Simulation summary

B2 AuCd in Pm-3m, no. 221 (+1% biaxial strain in the (110) plane) was studied in GGA-PBEsol, where its cell volume per atom equals 18.5 Å^3/atom. In experiments on unstrained AuCd (Pm-3m), the volume is 18.30 Å³/atom (diffraction). Within r²SCAN, ordered Ga0.5Al0.5P in P3m1, no. 156 (+1.6% uniaxial strain along [0001]) is found to have a cell volume per atom of 20.6 Å^3/atom. ZrWC in Pm, no. 6 was studied in r2SCAN+rVV10 (remark: doubtful: it includes the strain energy of another functional's geometry), where its energy per atom referenced to the Ima2 atomic arrangement equals -21.14 meV/atom. TiMoN2 in P3m1, no. 156 was studied in r²SCAN, where its magnetic moment equals 0.10 μ_B/atom. hexagonal hafnium diboride was studied in GGA-PBEsol, where its cell volume per atom equals 9.7 Å^3/atom. Experiment gives it a volume of 9.90 Å³/atom (diffraction). AgAl5Cu in P-6m2, no. 187 was studied in SevenNet-0 (machine-learned potential), where its incompressibility equals 88 GPa. Within PW91, ordered In0.5Ga0.5AlSe3 in R3, no. 146 (remark: doubtful: the gap is so narrow that the bands may be inverted) is found to have an electron effective mass m* of 0.05 mₑ. Within GGA-PBEsol, ordered Sc0.8In0.2N in R-3m, no. 166 (-0.75% uniaxial strain along [11-20]) (remark: doubtful) is found to have an electron effective mass m* of 0.35 mₑ. CaGaSnH in P3m1, no. 156 was studied in LDA, where its cell volume per atom equals 18.9 Å^3/atom. Experimentally, CaGaSnH (P3m1) has a volume of 20.68 Å³/atom (diffraction). Within GGA-PBEsol, Ta2NbAsO10 in Amm2 is found to have a calculated VBM–CBM gap of 2.89 eV. Within TPSS, ReSSe in P63mc, no. 186 is found to have a calculated VBM–CBM gap of 0.00 eV. Measurements on ReSSe (alloy, P-1) find an optical gap of 1.39 eV (exciton peak in optical absorption). Within PBE+D3(BJ), ordered AlTe0.25Se0.25S0.5 in P3m1, no. 156 (+1.5% biaxial strain in the (0001) plane, other dimensions held) is found to have a lowest zone-center optical phonon frequency (negative if imaginary) of 23.73 cm⁻¹.